Calculated properties

[PBEsol] Sn3P4 (P-43m): calculated energy gap = 0.60 eV
[HSE06] VGaO3 (R-3), on the lattice of VAlO3 (remark: doubtful): calculated energy gap = 2.33 eV
[PBEsol] B3N2As (I-4m2), +2.25% uniaxial strain along [110] (remark: doubtful: two programs disagree under PBEsol): lattice thermal conductivity perpendicular to the c axis at room temperature = 108.2 W/mK
[PBEsol] Rb2HgSe2 (I4/mmm): effective mass of electrons = 0.38 m₀
[TASK] CaV2O4 (Fd-3m): maximum local spin moment = 2.013 μ_B [lab value: CaV2O4 (antiferromagnetic low-temperature phase, P21/c): ordered moment 1.06 μB (for V, neutron powder diffraction)]
[EV93] LiNbO3-type ZnSnO3 (R3c), +3% biaxial strain in the (11-20) plane, other dimensions held: calculated energy gap = 1.28 eV [lab value: unstrained ZnSnO3 (R3c): band gap 3.4 eV]
[LDA] BaRu2GeP (I4mm): ΔHf = -0.73 eV atom⁻¹
[r²SCAN] Mg2CdZnTe2Se2 (Pmm2): atomic volume = 29.2 Å^3/atom